## SrNdV2O5 (P4/mmm)
DFT-PBEsol results
enthalpy of formation: -2.8 eV/atom

## YIn2 (P4/nmm)
DFT-PBEsol results
enthalpy of formation: -0.4 eV/atom

## ordered Ba0.5Sr0.5HfO3 (Fm-3m)
rSCAN results
remark: doubtful: it includes the strain energy of another functional's geometry
enthalpy of formation: -3.7 eV/atom

## TiFeCoNi (Pmm2)
DFT-PBEsol results
enthalpy of formation: -0.2 eV/atom

## V2MnFe (P4/mmm)
LAK results
remark: doubtful: it includes the strain energy of another functional's geometry
enthalpy of formation: 0.0 eV/atom

## MgCuPCl (I-4m2)
MACE-MPA-0 (machine-learned potential) results
enthalpy of formation: -0.6 eV/atom

## Ba2ZrSnO6 (Fm-3m)
DFT (LDA) results
remark: doubtful: it includes the strain energy of another functional's geometry
enthalpy of formation: -3.2 eV/atom

## CoSb3 (cobalt triantimonide) (Im-3)
DFT-PBE results
enthalpy of formation: -0.2 eV/atom
experiment: formation enthalpy -67 kJ/mol (skutterudite)

## Na6MgO4 (P63mc)
DFT-PBE results
enthalpy of formation: -1.5 eV/atom

## NbMo3S7Se (P3m1)
DFT-PBEsol results
remark: doubtful: it includes the strain energy of another functional's geometry
enthalpy of formation: -1.0 eV/atom

## Sn4CSi3 (Pmm2)
LAK results
remark: doubtful: it includes the strain energy of another functional's geometry
enthalpy of formation: 0.5 eV/atom

## ordered Cd0.25Zn0.75S (Amm2)
DFT-PBEsol results
enthalpy of formation: -0.7 eV/atom

## ordered Cd0.5Mg0.5O (P3m1)
rSCAN results
remark: doubtful: it includes the strain energy of another functional's geometry
enthalpy of formation: -2.0 eV/atom

## ordered MoSe0.25S1.75 (Cm)
PBE+D3(BJ) results
enthalpy of formation: -1.0 eV/atom

## alpha-manganous sulfide
DFT-PBE results
remark: not the ground state; doubtful
enthalpy of formation: -0.4 eV/atom
experiment: formation enthalpy -48.8 kcal/mol (green, I)

## LiSbSeTe, sheet
MACE-MPA-0 (machine-learned potential) results
enthalpy of formation: -0.5 eV/atom

## BiSbTe3 (P2/m)
PBEsol+D3 results
remark: doubtful: it includes the strain energy of another functional's geometry
enthalpy of formation: -0.2 eV/atom

## SnGe3S4 (Cm)
TPSS results
remark: doubtful: it includes the strain energy of another functional's geometry
enthalpy of formation: -0.3 eV/atom

## ordered Zr0.5Ti0.5Ge (Pmmn)
rSCAN results
remark: doubtful: it includes the strain energy of another functional's geometry
enthalpy of formation: -0.6 eV/atom

## HfTiO4 (P-4m2)
DFT-PBEsol results
remark: doubtful: it includes the strain energy of another functional's geometry
enthalpy of formation: -3.2 eV/atom
experiment: HfTiO4 (orthorhombic alpha-PbO2 type, disordered, Pbcn): formation enthalpy -2034 kJ/mol (powder, 298 K, oxide-melt solution calorimetry with tabulated oxide enthalpies)

## ordered Hf0.8Ti0.2S0.4Se1.6 (P3m1)
r2SCAN+D3(BJ) results
enthalpy of formation: -1.6 eV/atom

## Pb3Mg3S2Se4 (P4mm)
DFT-r2SCAN results
enthalpy of formation: -1.0 eV/atom

## V2C (vanadium hemicarbide) (P-3m1)
AM05 results
remark: doubtful: it includes the strain energy of another functional's geometry
enthalpy of formation: -0.5 eV/atom
experiment: V2C (phase not stated): formation enthalpy -147.28 kJ/mol (298 K)

## LiNiGa (P-62m)
DFT (LDA) results
enthalpy of formation: -0.3 eV/atom

## ordered AlTa0.5Nb0.5O4 (Cm)
DFT-PBE results
enthalpy of formation: -2.9 eV/atom

## HfTi2NbSi8 (Pm)
DFT-PBEsol results
enthalpy of formation: -0.6 eV/atom

## WReSe2Te2 (P3m1)
MACE-MPA-0 (machine-learned potential) results
remark: doubtful: it includes the strain energy of another functional's geometry
enthalpy of formation: -0.1 eV/atom

## ordered Sn1.5Ge0.5SiN4 (C2)
DFT-PBE results
remark: doubtful
enthalpy of formation: -0.1 eV/atom

## CrFeTe2 (P-3m1)
SevenNet-l3i5 (machine-learned potential) results
enthalpy of formation: 0.0 eV/atom

## Os4Li3Si3 (C2/m)
optB86b-vdW results
remark: doubtful: it includes the strain energy of another functional's geometry
enthalpy of formation: 0.0 eV/atom

## MgPbSSe (R3m)
SCAN results
remark: doubtful: it includes the strain energy of another functional's geometry
enthalpy of formation: -1.0 eV/atom

## CdZn2O3 (P3m1)
MACE-MPA-0 (machine-learned potential) results
enthalpy of formation: -1.4 eV/atom